Calculated properties

Task: estimate the LDA result for SiP [P-3m1] (-2% biaxial strain in the (0001) plane).
Answer: volume per atom 19.4 Å³/atom
In the lab, unstrained SiP (Cmc21) shows a volume of 20.64 Å³/atom (293 K, diffraction).

Q: What does r2SCAN give for Ti3N2O3 [#63]?
A: The volume per atom is 11.4 Å³/atom.

Q: What does PET-OMat-S (machine-learned potential) give for NaGaS2 [#164]?
A: The volume per atom is 19.1 Å³/atom.

Q: What does mBEEF give for Nb2P3 [#187]?
A: The volume per atom is 16.7 Å³/atom.

Task: estimate the AM05 result for NbTa3 [#71] (pressure: 8 GPa).
Answer: volume per atom 17.0 Å³/atom

Q: What does SG4 give for Al2Ga2N2PAs [#42]?
A: The volume per atom is 15.4 Å³/atom.

Task: estimate the N12 result for Zr2Ga [#139].
Answer: volume per atom 19.6 Å³/atom
In the lab, Zr2Ga (I4/mcm) shows a volume of 20.39 Å³/atom (diffraction).

Task: estimate the PET-OMat-S (machine-learned potential) result for La2O2Se [I4/mmm] (+1% biaxial strain in the (001) plane).
Answer: volume per atom 21.1 Å³/atom
As measured, unstrained La2O2Se (P-3m1) has a volume of 20.44 Å³/atom (diffraction).

Q: What does GFN1-xTB (tight binding) give for NbWSSe3 [#156] ((0001) biaxial strain, ε = -1.6%) (remark: doubtful: it relaxed to a cell whose proportions differ from the given one's by over 8%)?
A: The volume per atom is 17.4 Å³/atom.

Q: What does r2SCAN give for Bi3SbO2Se4 [Cm]?
A: The volume per atom is 25.1 Å³/atom.

Q: What does N12 give for Zr2AgAl2 [#127]?
A: The volume per atom is 19.0 Å³/atom.

Q: What does OFR2 give for TiCo2Al3 [#123]?
A: The volume per atom is 12.7 Å³/atom.

Task: estimate the PET-OMat-S (machine-learned potential) result for KInS [#11].
Answer: volume per atom 32.4 Å³/atom

Task: estimate the r2SCAN result for Heusler HfPd2Sn.
Answer: volume per atom 17.6 Å³/atom

Task: estimate the PBE0 result for MgHg3ZnTe5 [#160].
Answer: volume per atom 33.7 Å³/atom

Task: estimate the PBEsol result for SrCaZnTe3 [#63].
Answer: volume per atom 30.5 Å³/atom